Simulation summary

PET-OMat-S (machine-learned potential) predicts that Ba2BiTaO6 in #148 (external pressure of 6 GPa) has a V/N of 16 Å^3/atom.
DFT (r2SCAN) gives Zr2Co2Ni in #71 (biaxially strained by +0.8% in the (001) plane) a V/N of 15 Å^3/atom.
DFT-PBEsol gives V15Ta in #65 a V/N of 13 Å^3/atom.
DFT-PBEsol predicts that Y3IrAl3SnGe in #174 (+1.5% uniaxial strain parallel to [11-20]) has a V/N of 20 Å^3/atom.
DFT-PBEsol gives Mg4Sn4TeSSe6 in #8 a V/N of 27 Å^3/atom.
hybrid DFT (HSE06) gives CdZn7Se8 in P3m1 a V/N of 24 Å^3/atom.
r2SCAN+D3(BJ) predicts that TiMo2S8 in #164 has a V/N of 24 Å^3/atom.
DFT-PBEsol predicts that CuAu-ordered In0.5Ga0.5P in #115 has a V/N of 23 Å^3/atom.
PET-MAD-S 1.6+D3(BJ) (machine-learned potential) gives C6H4ClNO in #4 a V/N of 11 Å^3/atom.
PET-OMAD-S (machine-learned potential) predicts that Ti2Nb2CN in #156 has a V/N of 13 Å^3/atom.
DFT-PBEsol predicts that AgNiIn2 in #156 (external pressure of 4 GPa) has a V/N of 18 Å^3/atom.
r2SCAN+D3(BJ) gives C12H12O4 in #12 a V/N of 9 Å^3/atom. Measurements on it find a volume of 9.20 Å³/atom (293 K, diffraction).
DFT-PBEsol predicts that Cu2HgPbSe2Te2 in #5 has a V/N of 28 Å^3/atom.
DFT (r2SCAN) predicts that Zr2HfPdSi4 in #6 (+2.4% uniaxial strain parallel to [100]) has a V/N of 17 Å^3/atom.
DFT (r2SCAN) predicts that FeSi-type PtAl (+1.5% uniaxial strain parallel to [110]) has a V/N of 15 Å^3/atom.
DFT (r2SCAN) gives SrPdSn2 in Pnma a V/N of 25 Å^3/atom.
SevenNet-0 (machine-learned potential) gives Ca2TaN3 in #12 a V/N of 13 Å^3/atom.
PET-OMat-S (machine-learned potential) gives WFeB2 in #62 (-1% uniaxial strain parallel to [001]) a V/N of 9 Å^3/atom.
DFT-PBEsol predicts that Ag4Co3IrTe8 in #166 has a V/N of 25 Å^3/atom.
CHGNet 0.3.0 (machine-learned potential) predicts that UNi2B2C in #139 (+1.5% uniaxial strain parallel to [110]) has a V/N of 11 Å^3/atom.
r2SCAN+D3(BJ) predicts that SnPt2S2Se4 in #156 has a V/N of 22 Å^3/atom.
N12 predicts that V4Mo3 in #139 has a V/N of 14 Å^3/atom.
PET-OMat-S (machine-learned potential) gives Sr2PdI in #11 a V/N of 34 Å^3/atom.
MACE-MPA-0 (machine-learned potential) predicts that Mn3Co2Ni7 in #47 (external pressure of 8 GPa) has a V/N of 11 Å^3/atom.
DFT (r2SCAN) gives PbAl2ZrO6 in #155 a V/N of 10 Å^3/atom.
r2SCAN+D3(BJ) gives AsOF in #9 (biaxially strained by +2% in the (100) plane) a V/N of 17 Å^3/atom.
DFT-PBEsol gives In3Al4AsP6 in #160 a V/N of 23 Å^3/atom.
MACE-MPA-0 (machine-learned potential) gives Co5Fe3 in #65 a V/N of 12 Å^3/atom.
DFT-PBEsol gives Lu2Co3NiSi4 in #21 a V/N of 14 Å^3/atom.
vdW-DF-cx predicts that Cd2Zn3Se3Te2 in #160 has a V/N of 28 Å^3/atom.
DFT (r2SCAN) gives CoRuSb2 in P21/m a V/N of 18 Å^3/atom.
DFT-PBEsol gives InAl3As2Bi2 in #156 a V/N of 28 Å^3/atom.